As1 Ga3 N1 P1 (space group #156)
functional: PET-OMat-S (machine-learned potential)
c44: 40.72 GPa

Li2 Mo1 O6 Zr1 (space group #146)
functional: PET-OMAD-S (machine-learned potential)
c44: 66.13 GPa
Poisson's ratio (Hill): 0.235
polycrystalline longitudinal elastic wave velocity v_l: 6.350 km/s
isotropic aggregate V_S: 3.739 km/s
Θ_D (elastic): 561.0 K

K1 La1 O2 (space group #194)
functional: SevenNet-0 (machine-learned potential)
c44: 11.94 GPa
Poisson's ratio (Hill): 0.360
polycrystalline longitudinal elastic wave velocity v_l: 5.600 km/s
isotropic aggregate V_S: 2.617 km/s
Θ_D (elastic): 311.8 K

bcc Rb
functional: r2SCAN
c44: 1.87 GPa
Poisson's ratio (Hill): 0.332
expt.: C44 = 1.7 GPa (bcc, 298 K), Poisson's ratio = 0.352 (Voigt-Reuss-Hill average of measured elastic constants)

Fe1 Ir6 Pd1 (space group #123)
functional: MACE-MPA-0 (machine-learned potential)
c44: 192.6 GPa

Fe7Co3Pd3Ni (space group P4mm)
functional: MACE-MPA-0 (machine-learned potential)
c44: 110.6 GPa

Ge1 Mg4 O8 Si1 (space group #216)
functional: PBEsol
c44: 119.0 GPa
Poisson's ratio (Hill): 0.243
polycrystalline longitudinal elastic wave velocity v_l: 8.948 km/s
isotropic aggregate V_S: 5.212 km/s
Θ_D (elastic): 805.5 K

Cl1 Cs2 F1 (space group #166)
functional: SevenNet-0 (machine-learned potential)
c44: 8.32 GPa
Poisson's ratio (Hill): 0.319
polycrystalline longitudinal elastic wave velocity v_l: 2.635 km/s
isotropic aggregate V_S: 1.357 km/s
Θ_D (elastic): 137.6 K

Cd1 Ge1 O6 Zn4 (space group #146)
functional: CHGNet 0.3.0 (machine-learned potential)
c44: 14.12 GPa
Poisson's ratio (Hill): 0.387
polycrystalline longitudinal elastic wave velocity v_l: 4.475 km/s
isotropic aggregate V_S: 1.919 km/s
Θ_D (elastic): 272.4 K

ordered In0.5Al0.5Sb (space group #160)
functional: PET-OMAD-S (machine-learned potential)
c44: 22.04 GPa
Poisson's ratio (Hill): 0.275
calculated Vickers hardness (empirical relation): 3.756 GPa
polycrystalline longitudinal elastic wave velocity v_l: 3.990 km/s
isotropic aggregate V_S: 2.222 km/s
Θ_D (elastic): 232.6 K

C2 Si1 Ta2 V1 (space group #107)
functional: MACE-MPA-0 (machine-learned potential)
c44: 66.85 GPa
Poisson's ratio (Hill): 0.319
polycrystalline longitudinal elastic wave velocity v_l: 6.105 km/s
isotropic aggregate V_S: 3.149 km/s
Θ_D (elastic): 445.0 K

rock-salt TaC (space group Fm-3m)
functional: r2SCAN
c44: 188.8 GPa
Poisson's ratio (Hill): 0.227
polycrystalline longitudinal elastic wave velocity v_l: 6.690 km/s
isotropic aggregate V_S: 3.977 km/s
Θ_D (elastic): 586.9 K
expt.: C44 = 190 GPa (B1, single crystal, neutron data), Poisson's ratio = 0.24 (experiment of Brown et al. 1966), Debye temperature = 572 K (NaCl type, from elastic constants)

Al2 Cu1 Rh1 (space group #123)
functional: PET-OMAD-S (machine-learned potential)
c44: 103.9 GPa
Poisson's ratio (Hill): 0.317
polycrystalline longitudinal elastic wave velocity v_l: 5.823 km/s
isotropic aggregate V_S: 3.016 km/s
Θ_D (elastic): 427.6 K

fluorite-type PtSn2 (space group #225)
functional: PBEsol
c44: 23.75 GPa

GaAl4As4Bi (space group R3m)
functional: MACE-MPA-0 (machine-learned potential)
c44: 24.10 GPa

Hg3 S2 Te1 (space group #119), lattice fixed to that of Cd3S2Te
functional: Stillinger-Weber (force field)
c44: 24.01 GPa
Poisson's ratio (Hill): 0.357
polycrystalline longitudinal elastic wave velocity v_l: 3.175 km/s
isotropic aggregate V_S: 1.498 km/s
Θ_D (elastic): 166.0 K

Ru (space group Fm-3m)
functional: LDA
c44: 277.2 GPa
Poisson's ratio (Hill): 0.252
polycrystalline longitudinal elastic wave velocity v_l: 7.054 km/s
isotropic aggregate V_S: 4.059 km/s
Θ_D (elastic): 569.5 K
expt.: Ru (P63/mmc): Debye temperature = 600 K (0 K); Ru (hcp, P63/mmc): Poisson's ratio = 0.25 (298 K, annealed), longitudinal speed of sound = 6530 m/s, or 6.53 km/s (293 K), transverse speed of sound = 3740 m/s

Pb (space group #225)
functional: PBEsol
c44: 19.40 GPa
expt.: C44 = 14 GPa (single crystal, 298 K)

Si1 Sn5 (space group #164)
functional: PW91
c44: 20.51 GPa
Poisson's ratio (Hill): 0.273
calculated Vickers hardness (empirical relation): 3.249 GPa
polycrystalline longitudinal elastic wave velocity v_l: 3.682 km/s
isotropic aggregate V_S: 2.059 km/s
Θ_D (elastic): 210.8 K

Cd2 S5 Se3 Zn6 (space group #156)
functional: MACE-MPA-0 (machine-learned potential)
c44: 15.52 GPa

ZrMoN2 (space group P-3m1)
functional: PET-MAD-S 1.6 (machine-learned potential)
c44: 201.2 GPa

B2 RhAl
functional: MS2
c44: 125.2 GPa
direction-averaged Drude plasma frequency: 4.693 eV
direction-averaged resistivity scaling figure of merit (ρ_0λ): 18.68 10⁻¹⁶ Ω m²
Poisson's ratio (Hill): 0.289
polycrystalline longitudinal elastic wave velocity v_l: 6.604 km/s
isotropic aggregate V_S: 3.597 km/s

Ge1 Mo1 Si7 W3 (space group #107)
functional: SevenNet-0 (machine-learned potential)
c44: 51.58 GPa

ordered W0.5Mo0.5O3 (space group #123)
functional: PET-OMat-S (machine-learned potential)
c44: 76.14 GPa

Sn (space group I4/mmm)
functional: r2SCAN
remark: doubtful
c44: 20.75 GPa
Poisson's ratio (Hill): 0.283
calculated Vickers hardness (empirical relation): 3.015 GPa
polycrystalline longitudinal elastic wave velocity v_l: 3.538 km/s
isotropic aggregate V_S: 1.948 km/s
Θ_D (elastic): 193.2 K
expt.: Sn (I41/amd): Poisson's ratio = 0.33 (293 K, annealed), longitudinal speed of sound = 3.32 km/s (293 K, isotropic solid), transverse speed of sound = 1594 m/s (293 K); Sn (body-centred tetragonal, I41/amd): Knoop hardness = 7 kgf/mm²; Sn (white, I41/amd): Debye temperature = 195 K (calorimetric, low-temperature limit)

Ag (space group Fm-3m)
functional: r2SCAN
c44: 45.84 GPa
Poisson's ratio (Hill): 0.369
polycrystalline longitudinal elastic wave velocity v_l: 3.736 km/s
isotropic aggregate V_S: 1.702 km/s
Θ_D (elastic): 220.8 K
expt.: C44 = 46.12 GPa (fcc, single crystal, 300 K), Poisson's ratio = 0.37 (polycrystal, 295 K), longitudinal speed of sound = 3640 m/s, or 3.64 km/s, transverse speed of sound = 1610 m/s (298 K), Debye temperature = 215 K (fcc, 298 K)

N1 Ru1 Si1 Zr1 (space group #160)
functional: PET-OMat-S (machine-learned potential)
remark: doubtful: it relaxed to a cell whose proportions differ from the given one's by over 8%
c44: 41.08 GPa
Poisson's ratio (Hill): 0.425
polycrystalline longitudinal elastic wave velocity v_l: 4.783 km/s
isotropic aggregate V_S: 1.730 km/s
Θ_D (elastic): 238.4 K

Cd5 Hg1 Se8 Zn2 (space group #156)
functional: SevenNet-l3i5+D3(BJ) (machine-learned potential)
c44: 10.65 GPa

MgZnSn2O6 (space group R3)
functional: MACE-MPA-0 (machine-learned potential)
c44: 43.07 GPa
Poisson's ratio (Hill): 0.326
polycrystalline longitudinal elastic wave velocity v_l: 6.132 km/s
isotropic aggregate V_S: 3.113 km/s
Θ_D (elastic): 456.4 K

Bi2 La1 O6 Sc1 (space group #146)
functional: SevenNet-0+D3(BJ) (machine-learned potential)
remark: doubtful: the cell is unstable against strain in DFT
c44: 28.13 GPa
Poisson's ratio (Hill): 0.381
polycrystalline longitudinal elastic wave velocity v_l: 3.900 km/s
isotropic aggregate V_S: 1.710 km/s
Θ_D (elastic): 231.0 K

BaNb2Ta2O11 (space group R-3m)
functional: PET-OMat-S+D3(BJ) (machine-learned potential)
c44: 39.18 GPa
Poisson's ratio (Hill): 0.312
polycrystalline longitudinal elastic wave velocity v_l: 5.062 km/s
isotropic aggregate V_S: 2.646 km/s
Θ_D (elastic): 342.2 K

Be1 Se1 Te1 Zn1 (space group #156)
functional: PET-MAD-S 1.6 (machine-learned potential)
c44: 27.96 GPa
Poisson's ratio (Hill): 0.265
polycrystalline longitudinal elastic wave velocity v_l: 4.365 km/s
isotropic aggregate V_S: 2.467 km/s
Θ_D (elastic): 287.8 K